DFT results

ThOHI in R-3m / RS-DDH / computed minimum vertical band gap 4.650 eV
half-Heusler CoTiSb, -2% uniaxial strain along [110] / DFT-PBEsol / computed minimum vertical band gap 1.738 eV
BiFrBr6 in #148 / PBE0-1/3+SOC / computed minimum vertical band gap 2.541 eV
InGa5As6 in P31m, -3% uniaxial strain along [11-20] / EV93 / computed minimum vertical band gap 0.634 eV
MgSe in #160, +3% uniaxial strain along [1-100] / HISS / computed minimum vertical band gap 3.973 eV; vs observed: unstrained MgSe (zinc blende, F-43m): band gap 4.05 eV (300 K)
LiO in #136, at 12 GPa / hybrid DFT (HSE06) / computed minimum vertical band gap 5.770 eV; vs observed: LiO (P63/mmc) at ambient pressure: optical gap 3.0 eV (powder, 295 K, UV/Vis diffuse reflectance)
GaIn3S4 in #160, on the lattice of In3GaSe4 / DFT (LDA) / computed minimum vertical band gap 0.339 eV
half-Heusler BiNiY in #216, at 4 GPa / DFT (LDA) / computed minimum vertical band gap 1.191 eV
TiSnO3 in #166, on the lattice of ZnTiO3 / DFT-PBEsol (remark: doubtful: a control may not isolate what it is meant to, or may not be quite as described) / computed minimum vertical band gap 0.540 eV
orthorhombic VInO4 / M05-2X / computed minimum vertical band gap 8.321 eV
SnCa2GeSe4 in #10, -2.25% biaxial strain in the (001) plane, other dimensions held / DD-PBE0 / computed minimum vertical band gap 1.450 eV
TlLiCl2 in #63, +1.5% biaxial strain in the (010) plane / hybrid DFT (HSE06) / computed minimum vertical band gap 4.732 eV
GaIn4P3As2 in #44 / HISS / computed minimum vertical band gap 1.316 eV
V2LuLaO8 in #119, +1% biaxial strain in the (001) plane / hybrid DFT (HSE06) / computed minimum vertical band gap 4.654 eV / strain energy Es 1.801 meV atom⁻¹ / mean biaxial stress (tension positive) 2.018 GPa
ZnSrOS in #186 / DSH / computed minimum vertical band gap 4.619 eV
ZrSnO4 in I-4m2, +1.6% biaxial strain in the (001) plane / GLLB-SC / computed minimum vertical band gap 6.063 eV
full-Heusler AuBa2Sb, +4.5% biaxial strain in the (001) plane / M08-HX / computed minimum vertical band gap 3.077 eV
BeZnTe2 in R3m / DD-PBE0 / computed minimum vertical band gap 2.776 eV
Ge3Si5 in #160 / DFT (r2SCAN) / computed minimum vertical band gap 1.110 eV
SiSe2 in #72 / HSE06+D3 / computed minimum vertical band gap 3.235 eV
Sr2SCl2 in #164 / DFT (LDA) / computed minimum vertical band gap 3.896 eV
YBaSe2F in #123, -3% biaxial strain in the (001) plane, other dimensions held / DFT (LDA) / computed minimum vertical band gap 1.617 eV
LaNaOSe in P4/nmm / DD-RSH-CAM+SOC / computed minimum vertical band gap 4.176 eV
Sc2AgAsSe2 in #119, +1% uniaxial strain along [100] / hybrid DFT (HSE06) / computed minimum vertical band gap 2.399 eV / strain energy Es 0.710 meV atom⁻¹ / σ_uniaxial (tensile > 0) 0.313 GPa